HSE06 predicts that B2AsP (P-4m2) has an atomic volume of 12.5 Å3/atom.

G₀W₀@r2SCAN predicts that monoclinic In5O6HCl4 (No. 11) has a calculated G₀W₀ gap of 4.28 eV.

r2SCAN+rVV10 gives cubic RhZn15Te16 (No. 217) a calculated band gap of 0.67 eV.

r2SCAN gives tetragonal Mo3Cu2BaNa2O12 (No. 142) a mass density of 4.65 g/cm³, a ΔE vs. competing phases of 85 meV/atom and a cohesive energy Ec of 5.17 eV/atom.

HSE06 predicts that hexagonal Al4ScN5 (No. 186) has a calculated minimum vertical gap between the valence and conduction bands of 4.61 eV. Experiment gives Sc0.20Al0.80N (wurtzite, P63mc) a band gap of 5.4 eV (film, optical absorption).

r2SCAN+D4 gives orthorhombic MoHfTe4 (No. 31) a calculated band gap of 0.00 eV.

HSE06 gives Ga3Te2Se (Cmcm) a calculated minimum vertical gap between the valence and conduction bands of 1.55 eV and a calculated band gap including spin-orbit coupling of 1.32 eV. Experiment gives Ga3Te2Se (alloy, C2/m) a band gap of 1.78 eV (nanostructure, room-temperature photoluminescence).

r2SCAN+U gives rhombohedral HfMnO3 (No. 161) a mass density of 7.76 g/cm³ and a ΔE vs. competing phases of 15 meV/atom.

r2SCAN+rVV10 predicts that the (210) surface of cubic WKO3 (No. 221) has a surface energy per unit area of 1.59 J m-2.

r2SCAN predicts that rhombohedral Au6Cu32La18Ba2Rb (No. 166) has an atomic volume of 23.2 Å3/atom.

r2SCAN+rVV10 predicts that orthorhombic Ra2Ba2O7 (No. 65) has an E_f of -2.17 eV/atom.

r2SCAN predicts that tetragonal GaZn2PN4 (No. 82) has an atomic volume of 10.6 Å3/atom.

r2SCAN gives tetragonal CdCaRb2F6 (No. 125) a magnetic moment of 0.00 μB per atom.

r2SCAN gives monoclinic Pt17Ge9 (No. 8) an atomic volume of 15.9 Å3/atom.

r2SCAN, against HSE06's band edges predicts that a Ca substitutional on La (Ca_La) in monoclinic Ir2La2BaH12Te (No. 12) has a donor ionization energy ΔED from the conduction band edge of 2.29 eV, a dopant acceptor level above the VBM of 0.09 eV and a deepest defect level measured from the nearest band edge of 0.09 eV.

r2SCAN predicts that Pd3Pb3Bi4 (Cmcm) has a shear modulus of 11 GPa and a tensile modulus of 31 GPa.

r2SCAN predicts that Ti2NF2 MXene has a shear modulus of 42 GPa and a tensile modulus of 103 GPa.

RPBE gives the (001) surface of Sc2CoGe6 (C2/m) a C adsorption energy (RPBE) of 3.66 eV, a DFT-RPBE CH3 adsorption energy of 0.53 eV and a ΔE_C* − ΔE_CH3* from RPBE of 3.13 eV.

r2SCAN gives the (310) surface of cubic GaMn3N (No. 221) a work function of 3.97 eV.

r2SCAN gives the (151) surface of monoclinic ZrEu4N4 (No. 15) a work function of 2.19 eV.

r2SCAN predicts that the (11-21) surface of trigonal V2C (No. 162) has a work function of 4.59 eV.

r2SCAN gives rhombohedral RuTi16Mg15O48 (No. 146) a shear modulus of 88 GPa and a tensile modulus of 226 GPa.

r2SCAN predicts that Ir2Si3 (P-3m1) has a magnetic moment of 0.00 μB per atom.

r2SCAN gives Y2Si2O7 (Pnma) an E_f of -3.50 eV/atom.